DFT results

We ran DFT (r2SCAN) on tetragonal Sn2GaPtBa in I4mm, tetragonal and found that its lattice constant a is 4.792 Å, its lattice constant c is 10.99 Å, its density is 8.415 g/cm³, its mean distance to the nearest neighbour is 2.777 Å and its mean distance from Sn to its 4 nearest neighbours is 2.839 Å.
When EuZnSi (P63/mmc) is measured, a = 4.302, c = 8.616 Å (diffraction). When EuZnSi in P63/mmc is calculated with DFT (PBEsol), the lattice constant a is 4.194 Å, the lattice constant c is 8.152 Å, the density is 6.565 g/cm³, the mean distance to the nearest neighbour is 2.669 Å and the mean distance from Si to its 3 nearest neighbours is 2.421 Å.
In the lab, Fe2CoGe (F-43m) shows a = 5.78 Å (polycrystal, 295 K, X-ray diffraction). When Fe2CoGe in F-43m is calculated with DFT (r2SCAN), the lattice constant a is 5.693 Å, the density is 8.756 g/cm³, the mean distance to the nearest neighbour is 2.465 Å and the mean distance from Ge to its 8 nearest neighbours is 2.465 Å.
Experimentally, PbO (Pbcm) has a = 5.489, b = 5.891, c = 4.775 Å (diffraction, on the paper's own axes) and a density of 9640 kg/m³ (yellow, 298 K). When beta-lead monoxide is calculated with r2SCAN+rVV10, the lattice constant a is 5.922 Å, the lattice constant b is 5.503 Å, the lattice constant c is 4.721 Å, the density is 9.636 g/cm³, the mean distance to the nearest neighbour is 2.233 Å and the mean distance from Pb to its 4 nearest neighbours is 2.359 Å.
We ran DFT (r2SCAN) on cubic RhTa3 in Pm-3n, cubic and found that its lattice constant a is 5.138 Å, its density is 15.81 g/cm³, its mean distance to the nearest neighbour is 2.645 Å and its mean distance from Rh to its 12 nearest neighbours is 2.872 Å.
As measured, TaS2 (R3m) has a = 3.335, c = 35.85 Å (hR6, hexagonal cell). As measured, TaS2 (2s, P63/mmc) has a density of 6.93 g/cm³ (x-ray). We ran r2SCAN+D3(BJ) on 6R-tantalum(IV) sulfide and found that its lattice constant a is 3.340 Å, its lattice constant c is 35.83 Å, its density is 7.052 g/cm³, its mean distance to the nearest neighbour is 2.464 Å and its mean distance from Ta to its 6 nearest neighbours is 2.464 Å.
When orthorhombic NiRhMo2 in Pmmn, orthorhombic is calculated with DFT (r2SCAN), the lattice constant a is 4.353 Å, the lattice constant b is 5.309 Å, the lattice constant c is 4.759 Å, the density is 10.67 g/cm³, the mean distance to the nearest neighbour is 2.632 Å and the mean distance from Ni to its 12 nearest neighbours is 2.683 Å.
We ran hybrid DFT (HSE06) on trigonal Rb2Sn2AsBi in P3m1, trigonal and found that its lattice constant a is 4.375 Å, its lattice constant c is 13.56 Å, its density is 5.112 g/cm³, its mean distance to the nearest neighbour is 3.116 Å and its mean distance from Sn to its 3 nearest neighbours is 2.872 Å.
We ran DFT (r2SCAN) on Ti3GeN in Cmcm and found that its lattice constant a is 3.170 Å, its lattice constant b is 10.45 Å, its lattice constant c is 8.068 Å, its density is 5.724 g/cm³, its mean distance to the nearest neighbour is 2.194 Å and its mean distance from Ge to its 8 nearest neighbours is 2.642 Å.
We ran DFT (r2SCAN) on trigonal Pb2Ba in P-3m1, trigonal and found that its lattice constant a is 4.925 Å, its lattice constant c is 5.428 Å, its density is 8.035 g/cm³, its mean distance to the nearest neighbour is 3.249 Å and its mean distance from Ba to its 6 nearest neighbours is 3.524 Å.
When tetragonal Sr2CaNBi in P4/mmm, tetragonal is calculated with DFT (r2SCAN), the lattice constant a is 5.227 Å, the lattice constant c is 4.931 Å, the density is 5.403 g/cm³, the mean distance to the nearest neighbour is 2.750 Å and the mean distance from Ca to its 2 nearest neighbours is 2.465 Å.
When NbCu2 in Fd-3m is calculated with DFT (PBEsol), the lattice constant a is 6.842 Å, the density is 9.126 g/cm³, the mean distance to the nearest neighbour is 2.558 Å and the mean distance from Cu to its 6 nearest neighbours is 2.419 Å.